First-principles data

Ni2InSbO6 in No. 146 was studied in r2SCAN+U, where its highest phonon frequency equals 693 cm-1, its mean phonon frequency equals 363 cm-1, its Debye temperature of the mean phonon frequency equals 696 K, its widest phonon gap equals 24 cm-1, its zero point energy equals 67.5 meV/atom and its isochoric specific heat at 298 K equals 0.423 J/(g K). Within r2SCAN, CaGe(PO4)2 in C2/c is found to have a highest phonon frequency of 1237 cm-1, a highest longitudinal phonon frequency at gamma of 1237 cm-1, a mean phonon frequency of 506 cm-1, a Debye temperature of the mean phonon frequency of 971 K, a widest phonon gap of 208 cm-1 and a zero point energy of 94.2 meV/atom. Ba3Sb2 (barium antimonide) in No. 164 was studied in r2SCAN+rVV10, where its highest phonon frequency equals 138 cm-1, its highest longitudinal phonon frequency at gamma equals 138 cm-1, its mean phonon frequency equals 78 cm-1, its Debye temperature of the mean phonon frequency equals 149 K, its widest phonon gap equals 0 cm-1 and its zero point energy equals 14.5 meV/atom. Within r2SCAN, SrRhIrO6 (strontium rhodium iridium oxide) in No. 149 (remark: may be too low, without LO-TO splitting) is found to have a highest phonon frequency of 666 cm-1. PbB4O7 in No. 31 was studied in r2SCAN, where its highest phonon frequency equals 1333 cm-1, its highest longitudinal phonon frequency at gamma equals 1333 cm-1, its mean phonon frequency equals 630 cm-1, its Debye temperature of the mean phonon frequency equals 1209 K, its widest phonon gap equals 0 cm-1 and its zero point energy equals 117.2 meV/atom. Within r2SCAN, CaTm2S4 (calcium thulium sulfide) in No. 62 is found to have a highest phonon frequency of 343 cm-1, a highest longitudinal phonon frequency at gamma of 343 cm-1, a mean phonon frequency of 189 cm-1, a Debye temperature of the mean phonon frequency of 363 K, a widest phonon gap of 0 cm-1 and a zero point energy of 35.2 meV/atom. ZrO2 in Pnma was studied in r2SCAN, where its highest phonon frequency equals 721 cm-1, its highest longitudinal phonon frequency at gamma equals 721 cm-1, its mean phonon frequency equals 383 cm-1, its Debye temperature of the mean phonon frequency equals 734 K, its widest phonon gap equals 26 cm-1 and its zero point energy equals 71.2 meV/atom. In experiments on ZrO2 (fluorite, Fm-3m), the zone-centre LO phonon is 680 cm⁻¹. Within r2SCAN+rVV10, In2Se2S in I41md is found to have a highest phonon frequency of 360 cm-1, a highest longitudinal phonon frequency at gamma of 359 cm-1, a mean phonon frequency of 149 cm-1, a Debye temperature of the mean phonon frequency of 286 K, a widest phonon gap of 79 cm-1 and a zero point energy of 27.7 meV/atom. Within r2SCAN, Ag3O (silver oxide) in No. 162 (remark: may be too low, without LO-TO splitting) is found to have a highest phonon frequency of 392 cm-1. LuRe2 in P63/mmc was studied in r2SCAN, where its highest phonon frequency equals 233 cm-1, its mean phonon frequency equals 130 cm-1, its Debye temperature of the mean phonon frequency equals 250 K, its widest phonon gap equals 0 cm-1, its zero point energy equals 24.2 meV/atom and its isochoric specific heat at 298 K equals 0.132 J/(g K). Cd2P3Cl in No. 15 was studied in r2SCAN, where its highest phonon frequency equals 470 cm-1, its mean phonon frequency equals 208 cm-1, its Debye temperature of the mean phonon frequency equals 400 K, its widest phonon gap equals 77 cm-1, its zero point energy equals 38.8 meV/atom and its isochoric specific heat at 298 K equals 0.379 J/(g K). Within r2SCAN+rVV10, 3R-WSe2 in R3m is found to have a highest phonon frequency of 310 cm-1, a mean phonon frequency of 190 cm-1, a Debye temperature of the mean phonon frequency of 365 K, a widest phonon gap of 30 cm-1, a zero point energy of 35.3 meV/atom and an isochoric specific heat at 298 K of 0.203 J/(g K). In the lab, WSe2 (P63/mmc) shows a Debye temperature of 235 K (polycrystal, calorimetric, relaxation calorimetry). tetragonal HfF4 was studied in r2SCAN, where its highest phonon frequency equals 649 cm-1, its highest longitudinal phonon frequency at gamma equals 648 cm-1, its mean phonon frequency equals 303 cm-1, its Debye temperature of the mean phonon frequency equals 582 K, its widest phonon gap equals 60 cm-1 and its zero point energy equals 56.4 meV/atom. iodosodalite (Na4Al3Si3O12I) was studied in r2SCAN, where its highest phonon frequency equals 1096 cm-1, its mean phonon frequency equals 442 cm-1, its Debye temperature of the mean phonon frequency equals 847 K, its widest phonon gap equals 202 cm-1, its zero point energy equals 82.2 meV/atom and its isochoric specific heat at 298 K equals 0.687 J/(g K). half-Heusler YNiBi was studied in r2SCAN, where its highest phonon frequency equals 195 cm-1, its highest longitudinal phonon frequency at gamma equals 192 cm-1, its mean phonon frequency equals 134 cm-1, its Debye temperature of the mean phonon frequency equals 256 K, its widest phonon gap equals 13 cm-1 and its zero point energy equals 24.8 meV/atom. Within r2SCAN, CsScMo2O8 (cesium scandium molybdenum oxide) in No. 164 is found to have a highest phonon frequency of 990 cm-1, a mean phonon frequency of 355 cm-1, a Debye temperature of the mean phonon frequency of 681 K, a widest phonon gap of 371 cm-1, a zero point energy of 66.1 meV/atom and an isochoric specific heat at 298 K of 0.458 J/(g K). Zn(NH3)CO3 in No. 33 was studied in r2SCAN+rVV10, where its highest phonon frequency equals 3499 cm-1, its highest longitudinal phonon frequency at gamma equals 3499 cm-1, its mean phonon frequency equals 945 cm-1, its Debye temperature of the mean phonon frequency equals 1813 K, its widest phonon gap equals 1690 cm-1 and its zero point energy equals 175.7 meV/atom. PtSiSb in No. 14 was studied in r2SCAN (remark: may be too low, without LO-TO splitting), where its highest phonon frequency equals 432 cm-1. Fe3Al2Si4 in Cmcm was studied in r2SCAN, where its highest phonon frequency equals 496 cm-1, its mean phonon frequency equals 304 cm-1, its Debye temperature of the mean phonon frequency equals 582 K, its widest phonon gap equals 0 cm-1, its zero point energy equals 56.4 meV/atom and its isochoric specific heat at 298 K equals 0.558 J/(g K). Within r2SCAN, α-Ta2C in No. 164 is found to have a highest phonon frequency of 684 cm-1, a mean phonon frequency of 321 cm-1, a Debye temperature of the mean phonon frequency of 615 K, a widest phonon gap of 381 cm-1, a zero point energy of 59.6 meV/atom and an isochoric specific heat at 298 K of 0.158 J/(g K). CaAg2O4 (calcium silver oxide) in No. 88 was studied in r2SCAN, where its highest phonon frequency equals 651 cm-1, its highest longitudinal phonon frequency at gamma equals 651 cm-1, its mean phonon frequency equals 332 cm-1, its Debye temperature of the mean phonon frequency equals 636 K, its widest phonon gap equals 57 cm-1 and its zero point energy equals 61.7 meV/atom. Within r2SCAN, half-Heusler HfRhSb in F-43m is found to have a highest phonon frequency of 236 cm-1, a highest longitudinal phonon frequency at gamma of 236 cm-1, a mean phonon frequency of 152 cm-1, a Debye temperature of the mean phonon frequency of 292 K, a widest phonon gap of 0 cm-1 and a zero point energy of 28.3 meV/atom. orthorhombic GdMnO3 was studied in r2SCAN+U, where its highest phonon frequency equals 654 cm-1, its highest longitudinal phonon frequency at gamma equals 654 cm-1, its mean phonon frequency equals 326 cm-1, its Debye temperature of the mean phonon frequency equals 626 K, its widest phonon gap equals 0 cm-1 and its zero point energy equals 60.6 meV/atom. In the lab, it shows a Debye temperature of 474 K (orthorhombic, 300 K). Within r2SCAN, TiSnGeO6 in P-31c is found to have a highest phonon frequency of 767 cm-1, a highest longitudinal phonon frequency at gamma of 767 cm-1, a mean phonon frequency of 410 cm-1, a Debye temperature of the mean phonon frequency of 787 K, a widest phonon gap of 12 cm-1 and a zero point energy of 76.3 meV/atom.